Computed values

HSE06 run on ordered AlP0.4As0.6 (Cm, monoclinic), 6 GPa finished: cell parameter a = 12.85 Å, unit-cell parameter b = 3.875 Å, unit-cell parameter c = 9.489 Å, ρ = 3.406 g/cm3, avg. NN distance rNN = 2.349 Å, average distance from the Al site to its 4 nearest neighbors = 2.373 Å
rVV10 run on Mg2H2O3 (P-3m1, trigonal), uniaxially strained by -1% along [11-20] finished: strain energy Es = 0.578 meV atom⁻¹, uniaxial stress (tension positive) = -1.851 GPa
PBEsol run on Zn3STeSe (Cc) finished: CBM effective mass = 0.11 m_0
r2SCAN run on In2TeSSe (Cc) finished: CBM effective mass = 0.24 m_0
PBEsol+SOC run on SrPt3Al2 (P6/mmm, hexagonal) finished: calculated band gap Eg = 0.00 eV
r²SCAN+rVV10 run on NaMnSb (P4/nmm), -1.5% uniaxial strain along [100] finished: calculated band gap Eg = 1.10 eV
MACE-MPA-0 (machine-learned potential) run on ferroelectric NaNO2 finished: atomic volume = 14.0 Å^3/atom [experiment: volume = 13.83 Å³/atom (diffraction)]
r2SCAN run on Ge4S7O (P1, triclinic) finished: mean electronic dielectric constant ε∞ = 5.220, isotropically averaged refractive index n(λ → ∞) = 2.285
rev-vdW-DF2 run on Cu3Au-type Pt3Sn, (001) in-plane biaxial strain of +2%, no out-of-plane cell relaxation (remark: without LO-TO splitting) finished: highest phonon wavenumber at q = 0 (without LO–TO splitting) = 152 cm^-1
HSE06 run on NiSi2 (Fm-3m), +2% biaxial strain in the (001) plane, other dimensions held finished: lowest Γ-point phonon frequency excluding acoustic modes (imaginary reported as negative) = 285.9 cm^-1
RPA@r²SCAN run on TiTaGaC (P-3m1, trigonal) finished: enthalpy of formation = -0.71 eV atom⁻¹
DD-r²SCANH run on ordered Ba0.5Ca0.5S2 (P2/c, monoclinic) finished: calculated band gap Eg = 3.42 eV
r2SCAN run on Mn2FeAl (P4/mmm, tetragonal) (remark: doubtful: it relaxed to a cell whose proportions differ from the given one's by over 8%) finished: bulk elastic modulus = 130 GPa
AM05 run on BaSr3Pd (Pm-3m) finished: lowest Γ-point phonon frequency excluding acoustic modes (imaginary reported as negative) = 34.73 cm^-1
PBEsol run on Ba3Sc4O9 (R-3, rhombohedral) finished: bulk elastic modulus = 131 GPa
PBEsol run on Au3Zn (P4/mmm, tetragonal) finished: atomic volume = 16.1 Å^3/atom [experiment: Au3Zn (Cmce): volume = 16.26 Å³/atom (diffraction)]
r2SCAN run on Ga4Al2N4SbP (Cm, monoclinic) finished: lowest Γ-point phonon frequency excluding acoustic modes (imaginary reported as negative) = 96.99 cm^-1
LDA run on GeSi4C4Sn (P3m1) finished: mean density of states in a window of roughly ±0.2 eV centred on EF = 0.135 states/eV per atom
BLYP+D3(BJ) run on BaO4Br2 (Ccce, orthorhombic) finished: enthalpy of formation = -1.04 eV atom⁻¹
HSE06 run on β-MoGe2, uniaxially strained by -3.6% along [100] (remark: without LO-TO splitting) finished: highest phonon wavenumber at q = 0 (without LO–TO splitting) = 279 cm^-1
r2SCAN run on CsKSe (P4_2/mmc, tetragonal), at the lattice parameters of CsRbSe finished: lowest Γ-point phonon frequency excluding acoustic modes (imaginary reported as negative) = 41.55 cm^-1
HSE06 run on Cs6OSe2 (P-3m1, trigonal) finished: calculated minimum vertical band gap = 2.887 eV
MACE-MPA-0 (machine-learned potential) run on SrCa5Ge2O2 (I4/mmm, tetragonal) finished: G_Hill = 46.52 GPa, modulus of elasticity (Hill average) = 112.2 GPa, highest zone-center phonon frequency of the computed cell = 355.2 cm^-1, VRH Poisson's ratio = 0.206, vL (polycrystal) = 6.044 km s⁻¹, transverse elastic wave velocity in the polycrystal = 3.678 km s⁻¹
r2SCAN run on CdSnF6 (P312, trigonal) finished: atomic volume = 14.6 Å^3/atom [experiment: CdSnF6 (R-3): volume = 15.06 Å³/atom (diffraction)]